Within GW (G0W0@PBE), CdRbF3 in Pm-3m, cubic (lattice parameters set to RbZnF3 values) is found to have a calculated smallest direct gap of 9.664 eV.

Within HSE06 hybrid DFT, ScNbO4 in P-4m2 is found to have a calculated smallest direct gap of 3.547 eV. When ScNbO4 (P2/c) is measured, the optical gap is 4.8 eV (from a fit with excitons, not a Tauc plot, at room temperature, by diffuse reflectance, on a powder).

Within PBEsol0, Na2O in Pn-3m (on the lattice of Ag2O) is found to have a calculated smallest direct gap of 2.738 eV.

Within DFT (PBEsol), ordered Ge2.5Si0.5N4 in Pm, monoclinic (-0.5% strain applied along the [010] axis) is found to have a calculated smallest direct gap of 2.508 eV.

Within DFT (PBEsol), ZnCl2 in Pna21 is found to have a calculated smallest direct gap of 4.019 eV.

Within PBE0@PBE, ordered In0.4Al0.6As in C2, monoclinic (-1.5% (001) biaxial strain) is found to have a calculated smallest direct gap of 2.436 eV.

Within PBEsol+D3, Bi2LuO4Cl in P4/mmm, tetragonal (-0.5% (001) biaxial strain) is found to have a calculated smallest direct gap of 1.491 eV.

cuprite (Cu2O) was studied in DFT-LDA, where its calculated smallest direct gap equals 0.492 eV. When it is measured, the band gap is 2.1 eV (cuprite).

wurtzite InAs in P63mc, hexagonal was studied in HSE06 hybrid DFT, where its calculated smallest direct gap equals 0.498 eV. Measurements on InAs (wurtzite, P63mc) find a band gap of 0.48 eV (nanostructure, 10 K, polarized photocurrent spectroscopy).

Within DFT-LDA, an isolated sheet of As2Se3 is found to have a calculated smallest direct gap of 1.456 eV.

Mg4GeSnO8 in P3m1, trigonal was studied in DFT (PBE), where its calculated smallest direct gap equals 2.712 eV.

FePO4 in Cmcm, orthorhombic (ferromagnetic (001) sheets with alternating magnetization) was studied in DFT-LDA (remark: doubtful: the gap is so narrow that the bands may be crossed or inverted), where its calculated smallest direct gap equals 0.159 eV.